Simulation summary

Sc3Ni2Zn (P4/mmm) (+2.4% biaxial strain in the (100) plane) was studied in PET-OMat-S (machine-learned potential) (remark: without LO-TO splitting), where its top optical phonon equals 243 cm⁻¹. Within DFT (r2SCAN), tetragonal LaAsO₄ (lanthanum orthoarsenate) (I4₁/amd) (remark: without LO-TO splitting) is found to have a top optical phonon of 854 cm⁻¹. monoclinic Cu₂SnS₃ (dicopper tin trisulfide) (Cc) (uniaxially strained by +0.5% along [001]) was studied in DFT (PBEsol) (remark: without LO-TO splitting), where its top optical phonon equals 346 cm⁻¹. tetragonal InMg₂Zr (P4/mmm) was studied in hybrid DFT (HSE06) (remark: without LO-TO splitting), where its top optical phonon equals 228 cm⁻¹. CdHg2ZnTe4 (Pmm2) was studied in PBEsol+D3 (remark: without LO-TO splitting), where its top optical phonon equals 190 cm⁻¹. MnFe2Si3 (Cmmm) was studied in DFT (r2SCAN) (remark: without LO-TO splitting), where its top optical phonon equals 449 cm⁻¹. Within DFT (r2SCAN), orthorhombic ordered AlAs₀.₂₅Sb₀.₇₅ (Pmm2) (remark: without LO-TO splitting) is found to have a top optical phonon of 354 cm⁻¹. Within PET-OMat-S (machine-learned potential), rhombohedral ordered Sc₀.₂Ga₀.₄Al₀.₄N (R3m) ((0001) in-plane biaxial strain of +1%, no out-of-plane cell relaxation) (remark: without LO-TO splitting) is found to have a top optical phonon of 746 cm⁻¹. B2Cl3I3 (P-6) was studied in optPBE-vdW (remark: without LO-TO splitting), where its top optical phonon equals 887 cm⁻¹. tetragonal AsCuInO₄ (I-4) (using the AgCuAsO₄ cell parameters) was studied in DFT (r2SCAN) (remark: without LO-TO splitting), where its top optical phonon equals 758 cm⁻¹. Within DFT (PBEsol), trigonal Ca₂MgS₃ (P-3m1) (remark: without LO-TO splitting) is found to have a top optical phonon of 342 cm⁻¹. Within DFT (r2SCAN), cubic F₆Fr₂GaNa (Fm-3m) (using the Fr₂NaInF₆ cell parameters) (remark: without LO-TO splitting) is found to have a top optical phonon of 472 cm⁻¹. tetragonal Al₈NP₇ (P-4m2) (under 3 GPa pressure) was studied in DFT (PBEsol) (remark: without LO-TO splitting), where its top optical phonon equals 566 cm⁻¹. Within hybrid DFT (HSE06), δ-AuSn (P63/mmc) (+1% uniaxial strain along [0001], other dimensions held) (remark: without LO-TO splitting) is found to have a top optical phonon of 145 cm⁻¹. Sn5S2Se2Te (R3m) (+2.4% biaxial strain in the (10-10) plane, other dimensions held) was studied in PET-OMat-S (machine-learned potential) (remark: without LO-TO splitting), where its top optical phonon equals 207 cm⁻¹. In experiments on Si0.5Ge0.5 (diamond-type random alloy, Fd-3m), the highest zone-centre phonon is 490 cm⁻¹ (film, 300 K, Raman scattering). Within Tersoff (force field), hexagonal ordered Si₀.₅Ge₀.₅ (P-6m2) (+2.4% [0001]/[11-20] shear strain) (remark: without LO-TO splitting) is found to have a top optical phonon of 503 cm⁻¹. orthorhombic IrPtRhTi (Pmmm) (uniaxially strained by -3% along [100]) was studied in hybrid DFT (HSE06) (remark: without LO-TO splitting), where its top optical phonon equals 241 cm⁻¹. tetragonal B₂Mo₂V (P4/mbm) was studied in PET-OMAD-S (machine-learned potential) (remark: without LO-TO splitting), where its top optical phonon equals 672 cm⁻¹. Within hybrid DFT (HSE06), rhombohedral Au₂In₄Ni (R-3m) (remark: without LO-TO splitting) is found to have a top optical phonon of 219 cm⁻¹. Within DFT (PBEsol), tetragonal MoNb₇ (P4/mmm) (remark: without LO-TO splitting) is found to have a top optical phonon of 232 cm⁻¹. Within DFT (PBEsol), rhombohedral Al₄In₃P₇ (R3m) (using the In₃Al₄As₇ cell parameters) (remark: without LO-TO splitting) is found to have a top optical phonon of 411 cm⁻¹. hexagonal F₂IK (P6₃/mmc) (+3% equibiaxial strain in (10-10)) was studied in hybrid DFT (HSE06) (remark: without LO-TO splitting), where its top optical phonon equals 467 cm⁻¹. Within rev-vdW-DF2, hexagonal STi₂ (P6₃/mmc) (remark: without LO-TO splitting) is found to have a top optical phonon of 356 cm⁻¹. Within optB88-vdW, trigonal Hf₃S₃SeTe₂ (P31m) (remark: without LO-TO splitting) is found to have a top optical phonon of 283 cm⁻¹.